Simulation summary

Formula	Space group	Case	expt.	Functional	Remark	Result
tungsten germanide (W₂Ge₃)	I4/mmm	-	-	r2SCAN	-	DOS near E_F (about ±0.2 eV) 0.485 states/eV per atom; polarization-averaged intraband plasma energy 4.889 eV; unscreened plasma energy in the basal plane 4.896 eV; intraband plasma frequency ω_p (E ∥ c) 4.875 eV; ⟨ρλ⟩ (orientational average) 13.24 10⁻¹⁶ Ω m²; basal-plane ρλ 12.17 10⁻¹⁶ Ω m²
hcp Cd	-	-	-	r2SCAN	-	DOS near E_F (about ±0.2 eV) 0.264 states/eV per atom; mean Fermi speed 12.39 10⁵ m/s
Rb	Im3̄m	-	-	PBEsol+SOC	-	DOS near E_F (about ±0.2 eV) 0.890 states/eV per atom; mean Fermi speed 7.289 10⁵ m/s
rocksalt ScS	Fm3̄m	uniaxial strain ε = +1.6% along [001]	-	r2SCAN	-	DOS near E_F (about ±0.2 eV) 0.525 states/eV per atom; mean Fermi speed 7.285 10⁵ m/s; polarization-averaged intraband plasma energy 6.650 eV; unscreened plasma energy in the basal plane 6.716 eV; intraband plasma frequency ω_p (E ∥ c) 6.516 eV; ⟨ρλ⟩ (orientational average) 8.652 10⁻¹⁶ Ω m²
intermetallic IrCuAl₂	P4/mmm	-	-	PBE	-	DOS near E_F (about ±0.2 eV) 0.379 states/eV per atom; mean Fermi speed 6.809 10⁵ m/s
B2 SrCd	-	[001]–[110] shear strain: +3.38%	-	LDA	-	DOS near E_F (about ±0.2 eV) 0.639 states/eV per atom; mean Fermi speed 5.909 10⁵ m/s; elastic strain energy 2.694 meV per atom; shear stress σ_s 0.871 GPa
AuCu3-type YPt₃	-	-	-	LDA	-	DOS near E_F (about ±0.2 eV) 0.658 states/eV per atom; mean Fermi speed 4.268 10⁵ m/s
fcc Ir	-	-	Ir (Fm-3m): product of resistivity and mean free path 3.8 10⁻¹⁶ Ω m² (film, 295 K, by Fuchs' model, Fuchs-Sondheimer fit of resistivity against thickness)	PBE	-	DOS near E_F (about ±0.2 eV) 0.961 states/eV per atom; mean Fermi speed 7.580 10⁵ m/s; polarization-averaged intraband plasma energy 10.36 eV; ⟨ρλ⟩ (orientational average) 3.763 10⁻¹⁶ Ω m²
W₂CSi	Pmm2	-	-	LDA	-	DOS near E_F (about ±0.2 eV) 0.493 states/eV per atom; mean Fermi speed 3.410 10⁵ m/s
ordered Ta₀.₅Nb₀.₅C	P4/mmm	-	-	PBE	-	DOS near E_F (about ±0.2 eV) 0.343 states/eV per atom; mean Fermi speed 8.531 10⁵ m/s
lutetium gold germanide (LuAuGe)	P6₃mc	(0001) plane strained biaxially by +4.5%, remaining dimensions unchanged	-	PBE	-	DOS near E_F (about ±0.2 eV) 0.155 states/eV per atom
intermetallic NbCu₂Al	Fm3̄m	-	-	r2SCAN	-	DOS near E_F (about ±0.2 eV) 0.659 states/eV per atom; mean Fermi speed 3.213 10⁵ m/s
cadmium copper phosphide (CdCuP)	P6₃/mmc	-	-	PBE	-	DOS near E_F (about ±0.2 eV) 0.277 states/eV per atom
MnP-type PtGe	Pnma	-	-	PBEsol	-	DOS near E_F (about ±0.2 eV) 0.249 states/eV per atom; modulus of rigidity (Hill average) 62.42 GPa; Young's modulus E in the Hill approximation 166.7 GPa; Hill-averaged Poisson ratio 0.335; longitudinal wave velocity of the polycrystalline aggregate 4.278 km/s; transverse wave speed c_T in a polycrystalline solid 2.131 km/s
rocksalt ZrN	-	[110]–[001] shear strain: +1.5%	ZrN (Fm-3m): plasma energy 8.08 eV (film, Drude-Lorentz fit to a published dielectric function)	PBE	-	DOS near E_F (about ±0.2 eV) 0.340 states/eV per atom; mean Fermi speed 9.923 10⁵ m/s; polarization-averaged intraband plasma energy 8.667 eV; ⟨ρλ⟩ (orientational average) 6.709 10⁻¹⁶ Ω m²; elastic strain energy 1.023 meV per atom; shear stress σ_s 1.816 GPa
B2 MgAg	Pm-3m	-	-	PBEsol	-	DOS near E_F (about ±0.2 eV) 0.280 states/eV per atom; mean Fermi speed 12.71 10⁵ m/s; polarization-averaged intraband plasma energy 8.510 eV; ⟨ρλ⟩ (orientational average) 9.116 10⁻¹⁶ Ω m²
Hf₂InC MAX phase	-	-	-	PBEsol	-	DOS near E_F (about ±0.2 eV) 0.242 states/eV per atom
TaNbMo2	Fm-3m	-	-	r2SCAN	-	DOS near E_F (about ±0.2 eV) 0.608 states/eV per atom; mean Fermi speed 7.613 10⁵ m/s; modulus of rigidity (Hill average) 79.15 GPa; Young's modulus E in the Hill approximation 213.4 GPa; elastic stiffness constant C11 398.9 GPa; elastic stiffness constant C12 152.0 GPa
intermetallic AgGaSn	R3m	-	-	r2SCAN	-	DOS near E_F (about ±0.2 eV) 0.365 states/eV per atom; mean Fermi speed 10.73 10⁵ m/s
WSiC₂	P3m1	-	-	rev-vdW-DF2	-	DOS near E_F (about ±0.2 eV) 0.343 states/eV per atom
A15 Nb₃Sb	-	uniaxial strain ε = -3.6% along [001]	-	PBE	doubtful	DOS near E_F (about ±0.2 eV) 0.474 states/eV per atom
NiAs-type IrSn	-	(0001) plane strained biaxially by +1.6%, remaining dimensions unchanged	-	optB88-vdW	-	DOS near E_F (about ±0.2 eV) 0.522 states/eV per atom; mean Fermi speed 6.193 10⁵ m/s; elastic strain energy 9.343 meV per atom; mean in-plane normal stress in the tension-positive convention 4.234 GPa
potassium tin phosphide (KSnP)	P6₃/mmc	-	-	PBEsol+D3	-	DOS near E_F (about ±0.2 eV) 0.536 states/eV per atom
TaNbSi	P3m1	-	-	PW91	-	DOS near E_F (about ±0.2 eV) 0.491 states/eV per atom; mean Fermi speed 5.259 10⁵ m/s; polarization-averaged intraband plasma energy 4.826 eV; unscreened plasma energy in the basal plane 5.113 eV; intraband plasma frequency ω_p (E ∥ c) 4.195 eV; ⟨ρλ⟩ (orientational average) 13.04 10⁻¹⁶ Ω m²